Compound, Symmetry, System, Method, Result, measured
IrRhO4, "Cmmm, No. 65", "rhodium-site iron, 1 in 4", DFT-PBEsol, lattice parameter a 6.271 Å; b-axis length 6.329 Å; unit-cell edge length c 3.095 Å; ⟨d⟩ from the doped site to its 6 NNs 1.901 Å; volumetric strain based on volume per atom -2.002 %, -
WMoSe4, C2/m, -, PBE+D3(BJ), lattice parameter a 26.14 Å; b-axis length 3.279 Å; unit-cell edge length c 5.680 Å, -
ordered In0.25Ga0.75Te0.25Se0.75, "P3m1, No. 156", under -2.4% of biaxial strain in the (0001) plane (on the ordered crystal's own axes), PBE+D3(BJ), lattice parameter a 3.823 Å; unit-cell edge length c 16.50 Å, -
wurtzite InSb, "P63mc, No. 186", -, DFT-r2SCAN, lattice parameter a 4.624 Å; unit-cell edge length c 7.611 Å; density 5.574 g cm⁻³; mean NN distance 2.837 Å; shortest interatomic distance d_min 2.837 Å, "InSb (P63mc): a = 4.571, c = 7.522 Å (nanostructure, X-ray diffraction); InSb (zincblende, F-43m): density = 5.7751 g/cm³ (300 K)"